Cd3Zn2S5 in R3m by DFT-PBE => a-axis lattice constant 4.045 Å, unit-cell parameter c 50.09 Å, mass density 4.410 g/cc, ⟨dNN⟩ 2.451 Å, distance from zinc to the closest atom in its first coordination shell 2.347 Å, longest Zn–neighbour distance in the first coordination sphere 2.439 Å
InGa2AlO6 in R3, +2% uniaxial strain along [0001] by DFT-PBE => a-axis lattice constant 5.099 Å, unit-cell parameter c 14.02 Å, mass density 5.954 g/cc, ⟨dNN⟩ 1.952 Å, distance from oxygen to the closest atom in its first coordination shell 1.894 Å, longest O–neighbour distance in the first coordination sphere 2.165 Å
Mg5Ni9P7 in No. 174 by DFT-PBE => a-axis lattice constant 9.298 Å, unit-cell parameter c 3.649 Å
Pr3Ni2Ga2 in No. 57 by DFT-PBE => a-axis lattice constant 5.735 Å, b lattice parameter 8.194 Å, unit-cell parameter c 13.12 Å
SnSiO4 in No. 65, (001) in-plane biaxial strain of -1.5% by DFT-PBEsol => a-axis lattice constant 6.184 Å, b lattice parameter 6.339 Å, unit-cell parameter c 2.988 Å, mass density 5.976 g/cc, ⟨dNN⟩ 1.831 Å, distance from silicon to the closest atom in its first coordination shell 1.743 Å
MnTe in No. 194 by DFT-PBEsol => a-axis lattice constant 3.988 Å, unit-cell parameter c 6.240 Å, mass density 7.053 g/cc, ⟨dNN⟩ 2.781 Å [expt.: a = 4.13, c = 6.672 Å (α, NiAs type, 175 K), density = 6.062 g/cm³ (α, NiAs type, 298 K, X-ray unit cell volume)]
FeB3C in No. 14 by DFT-PBE => a-axis lattice constant 5.705 Å, b lattice parameter 4.913 Å, unit-cell parameter c 6.124 Å, β (conventional cell) 122.1 deg
tetragonal SrTiO3 in No. 140 by DFT-PBE => a-axis lattice constant 5.564 Å, unit-cell parameter c 7.900 Å, mass density 4.984 g/cc, ⟨dNN⟩ 2.115 Å [expt.: a = 5.507, c = 7.796 Å (50 K); SrTiO3 (Pm-3m): density = 5.13 g/cm³ (synthetic)]
HfO2 in No. 29 by DFT-PBEsol => a-axis lattice constant 5.208 Å, b lattice parameter 4.998 Å, unit-cell parameter c 5.022 Å, mass density 10.70 g/cc, ⟨dNN⟩ 2.050 Å, distance from oxygen to the closest atom in its first coordination shell 2.021 Å [expt.: HfO2 (phase not stated): density = 10.108 g/cm³ (X-ray diffraction)]
Ga4TeSe3 in No. 156, under 4 GPa by PBE+D3(BJ) => a-axis lattice constant 3.770 Å, unit-cell parameter c 30.60 Å, mass density 5.673 g/cc, ⟨dNN⟩ 2.451 Å, distance from selenium to the closest atom in its first coordination shell 2.463 Å, longest Se–neighbour distance in the first coordination sphere 2.470 Å
Ga5AlP6 in Pm by DFT-PBEsol => a-axis lattice constant 6.665 Å, b lattice parameter 3.850 Å, unit-cell parameter c 9.427 Å, mass density 3.853 g/cc, ⟨dNN⟩ 2.355 Å, β (conventional cell) 90.02 deg
CuPt-ordered InGaSb2 in R3m by DFT-PBE => a-axis lattice constant 4.539 Å, unit-cell parameter c 22.29 Å, mass density 5.361 g/cc, ⟨dNN⟩ 2.737 Å